PBEsol predicts that Zn6Cu5Pd (Cmmm) has a volume of 12.6 Å³/atom. r²SCAN predicts that ZrSc3Ir6In4 (Pm) has a density of 11.73 g/cm³, a mean distance to the nearest neighbour of 2.723 Å, a lattice constant a of 7.728 Å, a lattice constant b of 4.548 Å, a lattice constant c of 7.873 Å and a β of the conventional cell of 109.9 °. r²SCAN predicts that the (100) facet of Sr3NaSb2H (Immm) (t_film = 7.1 Å) has a work function of 3.30 eV. HSE06 predicts that V_Mn^{0} (10-fold site) in Fe4Mn8Y (I4/mmm) (26-atom supercell, elemental reference states) (remark: doubtful: it includes the strain energy of another functional's geometry) has a defect formation energy of 0.52 eV. HISS predicts that the (010) facet of NbFeSr2O6 (P21/c) (t_film = 11.1 Å) (remark: not the ground state) has an electron affinity of 3.32 eV. PBEsol predicts that vanadium incorporated on the Cr sublattice in Al2CuCr (P4/mmm) (on 1 of 8 sublattice sites) has a substitution energy of -0.34 eV. r²SCAN gives the (001) facet of AlGa2InIrCa (Pmma) (t_film = 14.2 Å) a work function of 3.14 eV. PBEsol+DMFT gives a (111) thin film of Pt (thickness ~9 Å, Co replacing the outermost Pt atoms) a largest lasting moment of a d shell in the paramagnet of 1.928 μB and a largest instantaneous moment of a d shell of 2.001 μB. As measured, Sn4Pt (Ccce) has a volume of 23.39 Å³/atom (diffraction). PBEsol gives Sn4Pt (Ccce) a volume of 23.4 Å³/atom. r2SCAN+rVV10 predicts that Cu5Pd3Sn3 (Cm) (remark: doubtful: the cell and its end members may not have kept one structure) has an energy of mixing from Pd8Sn3 and Cu8Sn3 in the C2/m structure of -60.32 meV/atom. r²SCAN predicts that Hg2Cd2MgS5 (Imm2) has a hole mass (harmonic mean over directions) of 0.362 m_e. r²SCAN predicts that Ga_Sn in SnPbMgSe3 (P3m1) (on 1 of 4 sublattice sites) (remark: doubtful) has a net spin moment of the cell of 0.222 μB and a largest spin moment on one atom of 0.057 μB. EAM (force field) predicts that TaTi (P4/nmm) has a volume of 17.9 Å³/atom. r²SCAN gives a neutral Ga interstitial in Y4PtGa3 (Cm) (32-atom cell, from the pure elements) a defect formation energy of 0.63 eV. HSE06 predicts that In_Ir in D019 Ir3Mo (on 1 of 18 sublattice sites) has a substitution energy of 1.78 eV. vdW-DF3-opt1 gives As_Al^{0} (site 1 of 2) in Al4Ga3As7 (Imm2) (28-atom supercell, elemental reference states) (remark: doubtful: it includes the strain energy of another functional's geometry) a defect formation energy of 2.40 eV. PBEsol predicts that the (110) facet of ZnPt4Co (P4/mmm) (t_film = 3.9 Å) has a mean distance to the nearest neighbour of 2.531 Å, a distance between the film's outermost nuclei of 2.395 Å and a shortest distance between two atoms of 2.419 Å. PET-OMat-S (machine-learned potential) gives the (110) facet of ZnTa8 (I4/mmm) (t_film = 13.6 Å) a surface energy of 2.48 J/m2. HSE06 gives PtCa2O4 (Pbam) a lattice constant a of 5.719 Å, a lattice constant b of 9.544 Å, a lattice constant c of 3.205 Å, a density of 6.441 g/cm³, a mean distance to the nearest neighbour of 2.108 Å and a shortest distance between two atoms of 2.017 Å. r²SCAN predicts that the (110) facet of CuAuPt4 (P4/mmm) (t_film = 5.9 Å) has a work function of 5.45 eV. HSE12 predicts that the (100) facet of Zn6S5Se (C2) (t_film = 11.5 Å) has an electron affinity of 3.19 eV. rMS-RPBEl predicts that BiCuAu5 (P4/mmm) has a density of states within about 0.4 eV of the Fermi level of 0.360 states/eV per atom. PBEsol gives a neutral B interstitial in Ca2PtAl3 (P63/mmc) (36-atom cell) a density of states within about 0.4 eV of the Fermi level of 0.359 states/eV per atom. MACE-MPA-0 (machine-learned potential) predicts that Cu2SiSeTe2 (Cmc21) has a volume of 24.9 Å³/atom. r2SCAN+rVV10 gives the (010) facet of BiIn2IrO8 (Cmmm) (t_film = 3.5 Å) (remark: not the ground state; doubtful: it includes the strain energy of another functional's geometry) a surface energy of 0.95 J/m2. optB88-vdW predicts that Rb_Cs in WCs2ClBr5 (I4mm) (on 1 of 8 sublattice sites) has a density of states within about 0.4 eV of the Fermi level of 0.846 states/eV per atom. LDA predicts that Ta_Al in NiAs-type AlAs (on 1 of 18 sublattice sites) (remark: doubtful: it includes the strain energy of another functional's geometry) has a substitution energy of 0.59 eV. SevenNet-0 (machine-learned potential) predicts that Ga2Ag2Ca (P4/nmm) has a volume of 21.3 Å³/atom. r²SCAN gives a (110) thin film of CrMo (thickness ~10 Å, Ti replacing the outermost Cr atoms) a work function of 4.90 eV. r²SCAN predicts that CuPtFe (Imm2) has a net moment of 1.16 μB/atom. HSE06 gives the (100) surface of SrRh2Sn2 (I4/mmm) (4.4 Å film) a work function of 3.98 eV. PBEsol gives AgZnPS3O (P1) a volume of 19.7 Å³/atom.